Simulation summary

hexagonal BiAgCa in #186; r2SCAN+rVV10; E<sub>form</sub>: -0.65 eV/atom
BaPd in Pm-3m; r2SCAN; mass per unit volume: 6.98 g cm⁻³; E<sub>coh</sub> per atom: 3.58 eV/atom; DOS(E<sub>F</sub>): 0.055 per eV per atom
monoclinic VLa<sub>3</sub>O<sub>7</sub> in #8; r2SCAN; mass per unit volume: 5.87 g cm⁻³; formation energy with respect to competing phases: 88 meV/atom; E<sub>coh</sub> per atom: 6.68 eV/atom
(211)-oriented tetragonal ReAlO<sub>4</sub> surface in #119; r2SCAN; surface energy: 0.97 J/m2
tetragonal AlLiSiS<sub>4</sub> in #82; time-dependent r2SCAN; main EELS peak energy (TDDFT): 19.3 eV
orthorhombic ordered Hf<sub>0.5</sub>Ti<sub>0.5</sub>O<sub>2</sub> in #29; r2SCAN; K<sub>0</sub>: 191 GPa; vs experimental value: Hf0.5Ti0.5O2 (columbite-type (alpha-PbO2), disordered cations, Pbcn): bulk modulus = 147 GPa (ceramic, 300 K, high-pressure x-ray diffraction)
monoclinic TaSm<sub>4</sub>N<sub>5</sub> in #12; r2SCAN; absolute reflectance anisotropy between polarizations at 555 nm: 7 points
Tl2Ca2O5 in C2/m, (203) surface; r2SCAN; surface energy: 1.02 J/m2
orthorhombic BeSiS<sub>3</sub> in #20; r2SCAN; shear modulus: 42 GPa; elastic modulus (E): 102 GPa
Cd3ZnTe4 in P-43m; HSE06; calculated min. direct gap: 1.71 eV
monoclinic Zn<sub>5</sub>CuPd<sub>3</sub> in #12; r2SCAN; magnetic moment: 0.00 μB per atom
monoclinic Te<sub>2</sub>Se in #5, temperature: 300, bands: hse06, carriers: holes, doping: 19; AMSET without the carriers' screening of phonons (r2SCAN's bands fitted to HSE06's, with spin-orbit coupling); polar optical phonon scattering rate of holes in the pure crystal at 300 K: 20.5 per ps; S (AMSET, p = 10¹⁹ cm⁻³, T = 300 K): 253 μV/K
tetragonal Sn<sub>2</sub>Nb<sub>5</sub>Sc in #115; PBEsol; shear modulus: 41 GPa; elastic modulus (E): 114 GPa
YZr4N6 in Cmcm; r2SCAN; magnetic moment: 0.00 μB per atom
tetragonal GaZn<sub>2</sub>AgTe<sub>4</sub> in #121; r2SCAN; mass per unit volume: 5.74 g cm⁻³; formation energy with respect to competing phases: 5 meV/atom; E<sub>coh</sub> per atom: 2.67 eV/atom
monoclinic Pt<sub>5</sub>Pd<sub>3</sub>Se<sub>8</sub> in #10, temperature: 300, grain: 50; Boltzmann equation in r2SCAN (remark: without scattering by electrons); orientation-averaged phonon thermal conductivity at 300 K from r²SCAN Boltzmann transport calculations: 12.62 W m⁻¹ K⁻¹; smallest principal value of the lattice thermal conductivity tensor at 300 K from the Boltzmann transport equation with r²SCAN: 12.28 W m⁻¹ K⁻¹; κ<sub>ph</sub> anisotropy ratio (max/min, 300 K, r2SCAN-BTE): 1.07; r2SCAN orientationally averaged lattice thermal conductivity κ<sub>lat</sub> for 50 nm grains at 300 K: 3.9 W m⁻¹ K⁻¹
rutile germanium dioxide in #136; r2SCAN; mass per unit volume: 6.22 g cm⁻³; formation energy with respect to competing phases: -472 meV/atom; E<sub>coh</sub> per atom: 5.00 eV/atom; vs experimental value: density = 6.239 g/cm³ (tetragonal, 298 K), cohesive energy = 4.9919 eV per atom (tetragonal, 0 K)
trigonal tungsten trioxide (WO<sub>3</sub>) in #143; r2SCAN; calculated E<sub>gap</sub>: 2.17 eV; vs experimental value: WO3 (phase not stated): band gap = 2.8 eV (orthorhombic)
monoclinic FeW<sub>4</sub>B<sub>4</sub> in #12; r2SCAN (remark: the magnetic order is undecided); maximum local moment m<sub>max</sub>: 1.55 Bohr magnetons; μ_0M_s: 0.19 T; abs((N_↑ − N_↓)/(N_↑ + N_↓)) at E<sub>F</sub>: 12 %; energetic preference for ferromagnetism over the lowest-lying alternative ordering: 2 meV per magnetic atom
Zn2GeS2 in Imm2, (100) surface; r2SCAN; surface energy: 0.69 J/m2
trigonal ordered W<sub>0.5</sub>Mo<sub>0.5</sub>S<sub>2</sub> in #164; r2SCAN+rVV10; calculated E<sub>gap</sub>: 0.95 eV; vs experimental value: W0.5Mo0.5S2 (alloy, P63/mmc): band gap = 1.4 eV (photoluminescence at ambient conditions)
triclinic Rb<sub>7</sub>Hf<sub>2</sub>Re<sub>3</sub>O<sub>24</sub>B<sub>4</sub> in #2, spin polarisation off; r2SCAN; volume per atom: 18.1 Å³ per atom
(112)-oriented tetragonal Co<sub>5</sub>MnGe<sub>2</sub> surface in #123; r2SCAN; work function: 4.61 eV
orthorhombic Mo<sub>3</sub>B<sub>4</sub> in #71, spin-orbit: if heavy; anisotropic Eliashberg theory in r2SCAN; anisotropic Eliashberg T<sub>c</sub> (r2SCAN, with any spin-orbit correction): 13.0 K
orthorhombic Al<sub>4</sub>ZnON<sub>4</sub> in #36; r2SCAN; K<sub>0</sub>: 198 GPa
cubic Zn<sub>4</sub>B<sub>6</sub>O<sub>12</sub>Se in #217; HSE06; E<sub>form</sub>: -2.18 eV/atom
(310)-oriented tetragonal Hf<sub>5</sub>BN<sub>4</sub> surface in #87; r2SCAN; surface energy: 1.72 J/m2
rhombohedral Bi<sub>4</sub>Ga<sub>4</sub>CdS in #160; r2SCAN+rVV10; mass per unit volume: 6.92 g cm⁻³; formation energy with respect to competing phases: 23 meV/atom; E<sub>coh</sub> per atom: 2.81 eV/atom; DOS(E<sub>F</sub>): 0.02 per eV per atom
LiCuAsP3 in P21, temperature: 600, bands: hse06, carriers: holes, doping: 19; strained cells' levels (r2SCAN, without spin-orbit coupling); deformation potential constant for holes: 1.7 eV
tetragonal Ta<sub>2</sub>TiSc<sub>3</sub> in #99; r2SCAN; root-mean-square band velocity at E<sub>F</sub>: 2.57 10⁵ m/s; intraband plasma frequency for a-axis polarisation: 3.63 eV; b-axis plasma energy ħω_p: 3.63 eV; plasma frequency along the c axis: 1.06 eV
tetragonal LiTe<sub>2</sub> in #139; vdW-DF3-opt2; volume per atom: 26.2 Å³ per atom
monoclinic W<sub>2</sub>Sr<sub>3</sub>O<sub>9</sub> in #15; r2SCAN; E<sub>form</sub>: -2.92 eV/atom